First-principles data

Calculations on CaInVF6 (P312) (-2.25% uniaxial strain along [0001], other dimensions held) with PET-OMat-S (machine-learned potential) yield a lowest Γ-point phonon frequency excluding acoustic modes (imaginary reported as negative) of 59.48 1/cm.
Calculations on PbCdSnS3 (P3m1) (+1.5% biaxial strain in the (0001) plane, other dimensions held) with HSE06 (remark: without LO-TO splitting) yield a highest Γ-point phonon frequency of 241 1/cm.
With vdW-DF3-opt1, we obtain for Sc3LiAl2 (P4/mmm) a ΔHf of -0.3 eV atom⁻¹.
In the lab, PNO (alloy, I-42d) shows a formation enthalpy of -371.7 kJ/mol (298 K, high-temperature solution calorimetry in sodium molybdate melt). Calculations on PNO (I212121) with MACE-MPA-0 (machine-learned potential) yield a ΔHf of -1.3 eV atom⁻¹.
Calculations on MgYAu2Cd2 (P-3m1) with r2SCAN yield a volumetric mass density of 9.574 g cm⁻³, a nearest-neighbor distance averaged over all atoms of 2.867 angstrom, a unit-cell parameter a of 4.726 angstrom, a cell length c of 6.565 angstrom and a ⟨d⟩ from the Cd site to its 10 NNs of 3.041 angstrom.
With PBEsol, we obtain for Sn3Pb5O12 (P1) (-0.5% biaxial strain in the (001) plane) a calculated bandgap energy of 0.8 eV.
Calculations on Pb3CdSTe3 (R3m) with optB86b-vdW yield a direction-averaged hole mass mh (harmonic mean) of 0.320 m_0.
With r2SCAN, we obtain for TiSn (P6/mmm) a ΔHf of -0.3 eV atom⁻¹.
With r2SCAN, we obtain for RuPt (I41/amd) a volume per atom of 14 A^3/atom.
With PBEsol, we obtain for RhPtNi2Ge2 (P4mm) (remark: without LO-TO splitting) a highest Γ-point phonon frequency of 295 1/cm.
Calculations on ordered In0.75Al0.25As (P3m1) (+0.75% biaxial strain in the (0001) plane) with LDA (remark: doubtful: the gap is so narrow that the bands may be crossed or inverted) yield a calculated minimum direct band gap of 0.065 eV.
Calculations on aluminium antimonate (AlSbO4) (Cmcm) (on the lattice of AlAsO4) with LAK yield a calculated minimum direct band gap of 2.488 eV.
With HSE06, we obtain for Mg2NbPb (C2/m) a volume per atom of 20 A^3/atom.
Calculations on Cs3NaAu4 (Pm-3m) with B3PW91 yield a volume per atom of 47 A^3/atom.
Calculations on HfW2VC4 (I4/mmm) with r²SCAN+D3(BJ)-ATM+SOC yield an electronic density of states near the Fermi level (within about 0.2 eV) of 0.482 states/eV per atom.
With PBEsol+SOC, we obtain for VRe (Pm-3m) an electronic density of states near the Fermi level (within about 0.2 eV) of 0.469 states/eV per atom and an avg. Fermi velocity vF of 5.051 10⁵ m/s.
With LDA, we obtain for Rb2In2PbSn (P4mm) (remark: without LO-TO splitting) a highest Γ-point phonon frequency of 141 1/cm.
With DD-RSH-CAM, we obtain for NaAlSTe (I212121) a calculated bandgap energy of 4.1 eV.
With LDA, we obtain for Sn4SSe2Te (P4/mmm) (remark: doubtful: it includes the strain energy of another functional's geometry) a ΔHf of -0.4 eV atom⁻¹.
With PBEsol, we obtain for PbGe3Se2Te2 (Cm) (remark: doubtful) a unit-cell parameter a of 13.98 angstrom.
Calculations on HfTaIn4 (P4/mmm) with RPA@r²SCAN yield a mixing energy relative to HfIn2 and TaIn2 in the P4/mmm structure of -8.161 meV per atom.
Calculations on TiSi3C4 (R3m) (at 16 GPa) with RS-DDH yield a calculated bandgap energy of 1.9 eV.
With PBEsol, we obtain for AgY2 (P4/mmm) (remark: without LO-TO splitting) a highest Γ-point phonon frequency of 150 1/cm.
Calculations on Ta5Rh (P4/mmm) with WC yield a calculated bandgap energy of 0.0 eV.